A neutral Pb-on-Te antisite defect in ordered PbS$_{0.5}$Se$_{0.25}$Te$_{0.25}$ in R$\bar{3}$m, No. 166 (32-atom cell, from the pure elements) was studied in PET-OMAD-S (machine-learned potential), where its ΔE$_f$ equals 1.99 eV.
Within HISS, MoTe2 in P-6m2 is found to have a theoretical E$_g$ (direct) of 1.437 eV. Measurements on MoTe2 (P63/mmc) find a smallest direct gap of 1.06 eV (roughly, as the A exciton's energy, at an unstated temperature, by spectroscopic ellipsometry, on exfoliated multilayer flakes).
Within WC, ordered CaSnAs$_{0.5}$P$_{0.5}$(110) in P4mm, No. 99 (5.9 Å film) is found to have an electron work function of 3.86 eV.
A neutral Ta self-interstitial in C2 Sn2 Ta3 Ti1 in P3m1, No. 156 (32-atom cell) was studied in hybrid DFT (HSE06), where its near-Fermi-level density of states (DOS, window half-width ≈ 0.4 eV) equals 0.380 states/eV per atom.
Ba1 In1 Rh2 in R$\bar{3}$m, No. 166 was studied in DFT (PBEsol), where its formation energy per atom equals -0.28 eV atom⁻¹.
Bi1 Cl6 Cs1 Pb1(11$\bar{2}$0) in P312, No. 149 (11.0 Å film) was studied in DFT (PBEsol), where its ionization potential equals 6.99 eV.
Al2 S3(100) in C2/m, No. 12 (7.4 Å film) was studied in rev-vdW-DF2, where its ionization potential equals 6.33 eV.
Within rev-vdW-DF2, ordered Hf$_{0.6}$Ti$_{0.4}$Se$_{1.6}$Te$_{0.4}$ in Cm, No. 8 (remark: doubtful: it includes the strain energy of another functional's geometry) is found to have a formation energy per atom of -1.20 eV atom⁻¹.
Within DFT (PBEsol), RbKCl4 in P-1 is found to have a formation energy per atom of -1.38 eV atom⁻¹.
Within HSEsol, SiSbTe3 in R-3 is found to have a theoretical bandgap of 0.72 eV. Experimentally, it has a band gap of 0.6 eV (powder, optical absorption edge).
Ge1 Ti1 Zr1 in P$\bar{6}$2m, No. 189 was studied in SevenNet-l3i5 (machine-learned potential), where its θ$_D$ from elastic constants equals 292.6 K.
Au at the Ni position (site 7 of 7) in Ge1 Ir1 Ni7 Si7 in Pm, No. 6 (1 in 14) was studied in DFT-LDA, where its near-Fermi-level density of states (DOS, window half-width ≈ 0.4 eV) equals 0.289 states/eV per atom.
W at the Ti position in Au1 H3 Ti3 in Pm$\bar{3}$n, No. 223 (1 in 12) was studied in DFT (r2SCAN), where its lattice parameter a equals 5.265 Å, its average distance from the impurity site to the 4 nearest atoms equals 1.823 Å and its relative change in volume per atom equals -0.208 %.
Within DFT (r2SCAN), Br1 Cl1 Cu1 O2 Sr2(100) in I4mm, No. 107 (5.9 Å film) is found to have a surface formation energy of 1.02 J/m².
Within hybrid DFT (HSE06), Bi at the Se position (site 4 of 4) in Cd2 Mg1 S1 Se2 in Cm, No. 8 (1 in 12) is found to have a theoretical largest energy gap near the Fermi level of 0.895 eV, a theoretical electronic gap between occupied and empty levels of 0.895 eV, a total spin magnetic moment of the cell of 1 μ_B and a highest spin moment of any atom of 0.319 μ_B.
Si at the N position (site 2 of 5) in ordered Sc$_{0.875}$In$_{0.125}$N in Pmmm, No. 47 (1 in 16) was studied in SCAN+rVV10 (remark: doubtful), where its total spin magnetic moment of the cell equals 0.375 μ_B and its highest spin moment of any atom equals 0.076 μ_B.
The (10-10) surface of Ca6PdBi2 in P-62m (21.7 Å film) was studied in DFT (PBEsol), where its near-Fermi-level density of states (DOS, window half-width ≈ 0.2 eV) equals 0.637 states/eV per atom.
Within HISS, Cl1 Cs5 F4 in C2/m, No. 12 is found to have a theoretical bandgap of 7.14 eV.
Within DFT (PBEsol), a neutral V vacancy in ScZnVO4 in Imma (28-atom cell) is found to have a near-Fermi-level density of states (DOS, window half-width ≈ 0.4 eV) of 0.303 states/eV per atom, a spin polarization near E$_F$ of 90.79 % and a total spin magnetic moment of the cell of 3 μ_B.
Within AM05, the (11-20) surface of Ni2Cu2Al3 in R3m (5.4 Å film) is found to have a theoretical bandgap of 0.00 eV.
Co5 Ga1 in C2/m, No. 12 was studied in MACE-MPA-0 (machine-learned potential), where its Hill shear modulus equals 77.45 GPa, its modulus of elasticity (Hill average) equals 202.5 GPa, its Voigt-Reuss-Hill Poisson ratio ν$_{VRH}$ equals 0.307, its polycrystalline P-wave velocity equals 5.612 km s⁻¹, its polycrystalline shear wave velocity equals 2.959 km s⁻¹ and its θ$_D$ from elastic constants equals 437.6 K.
Within DFT (r2SCAN), ordered In$_{0.5}$Ga$_{2.5}$N$_2$As in Cm, No. 8 is found to have a near-Fermi-level density of states (DOS, window half-width ≈ 0.4 eV) of 0.044 states/eV per atom.
Within DFT-LDA, Zn at the Sc position in thortveitite-type Sc$_2$Si$_2$O$_7$ (1 in 6) is found to have a total spin magnetic moment of the cell of 0.993 μ_B and a highest spin moment of any atom of 0.095 μ_B.
Within r2SCAN+SOC, As1 Sc2 Se1(11$\bar{2}$0) in R$\bar{3}$m, No. 166 (9.5 Å film) is found to have a theoretical bandgap of 0.00 eV.
Li2CrF6 in P42/mnm was studied in hybrid DFT (HSE06) (remark: doubtful), where its theoretical largest energy gap near the Fermi level equals 3.020 eV.
Pb1 Te3(100) in P4/nmm, No. 129 (8.9 Å film) was studied in hybrid DFT (HSE06) (remark: doubtful), where its near-Fermi-level density of states (DOS, window half-width ≈ 0.2 eV) equals 0.305 states/eV per atom.
I3 In1 Mn1(110) in C2/m, No. 12 (8.5 Å film) was studied in HSE12 (remark: not the ground state), where its conduction band minimum below the vacuum level equals 3.28 eV.
C3 Hf1 Ta1 V1(110) in I4mm, No. 107 (4.4 Å film) was studied in PBEsol+DMFT, where its largest local d moment surviving at long times in the paramagnet equals 0.213 μ_B, its largest instantaneous d-electron local moment equals 1.776 μ_B and its quasiparticle mass enhancement equals 1.144.
Within hybrid DFT (HSE06), Ca2 Pd6 Sb1(100) in C2/m, No. 12 (14.2 Å film) is found to have a near-Fermi-level density of states (DOS, window half-width ≈ 0.2 eV) of 0.393 states/eV per atom.
Within r2SCAN+D3(BJ)-ATM, an isolated sheet of S2 Zr1 in R$\bar{3}$m, No. 166 (1 layer) is found to have a directional harmonic mean hole mass ⟨1/m$_h$*⟩⁻¹ of 0.281 mₑ.
A neutral Cd vacancy (next to 2 S and 2 Te) in ordered CdS$_{0.75}$Te$_{0.25}$ in P$\bar{4}$m2, No. 115 (32-atom cell, from the pure elements) was studied in DFT (PBEsol) (remark: doubtful), where its ΔE$_f$ equals 2.53 eV.
Within hybrid DFT (HSE06), Li at the Zn position in ordered Hg$_{0.5}$Zn$_{0.5}$S in I$\bar{4}$2d, No. 122 (1 in 8) is found to have a theoretical largest energy gap near the Fermi level of 1.793 eV and a theoretical electronic gap between occupied and empty levels of 0.000 eV.